DFT results

formula, symmetry, system, theory, remark, result, measured
L12 trinickel silicide, -, -, DFT-PBE, doubtful, density of states within about 0.2 eV of the Fermi energy 0.477 states/eV per atom, -
Ti₄CN₃, P4/mmm, -, WC, -, density of states within about 0.2 eV of the Fermi energy 0.383 states/eV per atom, -
Rb, Im-3m, -, DFT (r2SCAN), -, density of states within about 0.2 eV of the Fermi energy 0.830 states/eV per atom; Fermi-surface average of vF 8.112 10⁵ m/s; intraband plasma frequency ωp (isotropic average) 3.831 eV; orientation-averaged ρλ product 26.33 10⁻¹⁶ Ω m², "plasma energy = 3.65 eV (from optical plasma edge, core polarisation neglected)"
MoP, P-6m2, -1% uniaxial strain along [11-20], DFT-PBE, -, density of states within about 0.2 eV of the Fermi energy 0.397 states/eV per atom; Fermi-surface average of vF 6.115 10⁵ m/s; intraband plasma frequency ωp (isotropic average) 5.426 eV; orientation-averaged ρλ product 11.24 10⁻¹⁶ Ω m²; strain energy Es 1.253 meV per atom; applied uniaxial stress (σ > 0 for tension) -2.814 GPa, -
rock-salt hafnium mononitride, Fm3̄m, -2.4% biaxial strain in the (110) plane, DFT-PBE, -, density of states within about 0.2 eV of the Fermi energy 0.287 states/eV per atom; Fermi-surface average of vF 11.07 10⁵ m/s; strain energy Es 22.48 meV per atom; average in-plane stress (tensile positive) -13.59 GPa, -
TiGe, P6₃/mmc, -, DFT (r2SCAN), -, density of states within about 0.2 eV of the Fermi energy 0.286 states/eV per atom, -
Nb₂Mo₃, R3̄m, -, PBE+SOC, -, density of states within about 0.2 eV of the Fermi energy 0.576 states/eV per atom, -
bcc niobium metal, -, -3% uniaxial strain along [110], DFT (r2SCAN), -, density of states within about 0.2 eV of the Fermi energy 1.425 states/eV per atom; Fermi-surface average of vF 5.842 10⁵ m/s; intraband plasma frequency ωp (isotropic average) 9.251 eV; orientation-averaged ρλ product 3.969 10⁻¹⁶ Ω m²; applied uniaxial stress (σ > 0 for tension) -0.993 GPa, "unstrained Nb (Im-3m): plasma energy = 7.91 eV (from infrared Drude fit, optical), product of resistivity and mean free path = 3.7 10⁻¹⁶ Ω m² (the empirical constant of Goodman and Kuhn)"
Nb2CSn MAX phase, P63/mmc, -, DFT-PBE, -, density of states within about 0.2 eV of the Fermi energy 0.438 states/eV per atom, -
Ni3Sn-type Ti₃In, -, -, DFT (r2SCAN), doubtful, density of states within about 0.2 eV of the Fermi energy 0.758 states/eV per atom, -
RhCuAg2, P4/mmm, -, DFT-PBEsol, -, density of states within about 0.2 eV of the Fermi energy 0.844 states/eV per atom; Fermi-surface average of vF 3.791 10⁵ m/s; spin polarization ratio near the Fermi energy -25.79 %; Voigt–Reuss–Hill shear modulus 51.19 GPa; modulus of elasticity (Hill average) 138.9 GPa; C11 245.5 GPa, -
fluorite-type LaH2, Fm-3m, -, DFT-PBE, -, density of states within about 0.2 eV of the Fermi energy 0.313 states/eV per atom; Fermi-surface average of vF 5.190 10⁵ m/s, -
L12 YIn₃, -, at 8 GPa, DFT (LDA), -, density of states within about 0.2 eV of the Fermi energy 0.424 states/eV per atom, -
LiPd₂Sn, Fm3̄m, -, optB88-vdW, -, density of states within about 0.2 eV of the Fermi energy 0.428 states/eV per atom; Fermi-surface average of vF 8.223 10⁵ m/s, -
beryllium (Be), P6₃/mmc, at 2.5 GPa, DFT (r2SCAN), -, density of states within about 0.2 eV of the Fermi energy 0.055 states/eV per atom; intraband plasma frequency ωp (isotropic average) 5.935 eV; ab-plane unscreened plasma frequency 6.383 eV; Drude plasma energy ħω_p along the c axis 4.919 eV; orientation-averaged ρλ product 19.00 10⁻¹⁶ Ω m²; ρ0λ within the basal plane 16.80 10⁻¹⁶ Ω m², -
AlB2-type niobium diboride, -, -, DFT-PBEsol, -, density of states within about 0.2 eV of the Fermi energy 0.327 states/eV per atom; Fermi-surface average of vF 8.349 10⁵ m/s; intraband plasma frequency ωp (isotropic average) 8.502 eV; ab-plane unscreened plasma frequency 8.362 eV; Drude plasma energy ħω_p along the c axis 8.774 eV; orientation-averaged ρλ product 6.060 10⁻¹⁶ Ω m², -
AlCoCu₂, P4mm, -, DFT-PBEsol, -, density of states within about 0.2 eV of the Fermi energy 0.506 states/eV per atom; Fermi-surface average of vF 3.618 10⁵ m/s; spin polarization ratio near the Fermi energy 11.22 %; Voigt–Reuss–Hill shear modulus 53.89 GPa; modulus of elasticity (Hill average) 146.4 GPa; C11 186.8 GPa, -
ordered Sn₀.₁₂₅Si₀.₈₇₅, P3m1, on the lattice of GeSi7, DFT (r2SCAN), -, density of states within about 0.2 eV of the Fermi energy 0.089 states/eV per atom, -
B2AlNP2, Imm2, -, RPBE, -, density of states within about 0.2 eV of the Fermi energy 0.126 states/eV per atom, -
TaVN₂, P6̄m2, -, DFT-PBEsol, doubtful, density of states within about 0.2 eV of the Fermi energy 0.088 states/eV per atom, -
ordered Zr₀.₅Ti₀.₅N, R3̄m, -, vdW-DF2, -, density of states within about 0.2 eV of the Fermi energy 0.408 states/eV per atom; Fermi-surface average of vF 6.421 10⁵ m/s, -
LuAl2, Fd-3m, on the lattice of YAl2, DFT-PBE, -, density of states within about 0.2 eV of the Fermi energy 0.588 states/eV per atom, -
PdRuGe, F-43m, -, DFT (r2SCAN), -, "density of states within about 0.2 eV of the Fermi energy 0.745 states/eV per atom; Fermi-surface average of vF 4.895 10⁵ m/s; Voigt–Reuss–Hill shear modulus 53.58 GPa; modulus of elasticity (Hill average) 146.8 GPa; Hill-averaged Poisson ratio 0.370; speed of sound (longitudinal, polycrystalline) 5.147 km/s", -
cubic zirconium monocarbide, -, +3.38% shear strain between [110] and [001], DFT (LDA), -, density of states within about 0.2 eV of the Fermi energy 0.153 states/eV per atom; Fermi-surface average of vF 5.385 10⁵ m/s; strain energy Es 7.178 meV per atom; τ_shear 5.408 GPa, -
ZrW₂, Fd3̄m, -, DFT (r2SCAN), -, density of states within about 0.2 eV of the Fermi energy 0.399 states/eV per atom, -
fcc elemental silver, -, +0.75% biaxial strain in the (001) plane, DFT (r2SCAN), doubtful, density of states within about 0.2 eV of the Fermi energy 0.259 states/eV per atom, -
Nb₂MoCN₂, P6̄m2, -, PBEsol+SOC, -, density of states within about 0.2 eV of the Fermi energy 0.310 states/eV per atom, -
ordered Si₀.₅Sn₀.₅, R3̄m, -, DFT (r2SCAN), -, density of states within about 0.2 eV of the Fermi energy 0.168 states/eV per atom; Fermi-surface average of vF 4.507 10⁵ m/s, -
fcc aluminum, -, -0.75% biaxial strain in the (001) plane, DFT-PBEsol, -, density of states within about 0.2 eV of the Fermi energy 0.382 states/eV per atom; Fermi-surface average of vF 14.86 10⁵ m/s; intraband plasma frequency ωp (isotropic average) 12.44 eV; ab-plane unscreened plasma frequency 12.41 eV; Drude plasma energy ħω_p along the c axis 12.50 eV; orientation-averaged ρλ product 5.006 10⁻¹⁶ Ω m², "unstrained Al (Fm-3m): plasma energy = 14.8 eV, plasma energy = 12.3 eV (Drude fit to optical data), plasma energy = 14.76 eV (Drude fit to measurements, epsilon infinity taken as 1), product of resistivity and mean free path = 7.6 10⁻¹⁶ Ω m² (single crystal, by Fuchs' model, residual resistivity against thickness)"
WMoN, R3m, -, DFT-PBEsol, -, density of states within about 0.2 eV of the Fermi energy 0.544 states/eV per atom; Fermi-surface average of vF 4.074 10⁵ m/s; intraband plasma frequency ωp (isotropic average) 4.698 eV; ab-plane unscreened plasma frequency 5.012 eV; Drude plasma energy ħω_p along the c axis 3.996 eV; orientation-averaged ρλ product 10.29 10⁻¹⁶ Ω m², -
Cd₂C, Fm3̄m, -, LDA (VWN), -, density of states within about 0.2 eV of the Fermi energy 0.131 states/eV per atom, -
NbAl, I4₁/amd, -, rev-vdW-DF2, -, density of states within about 0.2 eV of the Fermi energy 0.557 states/eV per atom; Fermi-surface average of vF 4.290 10⁵ m/s, -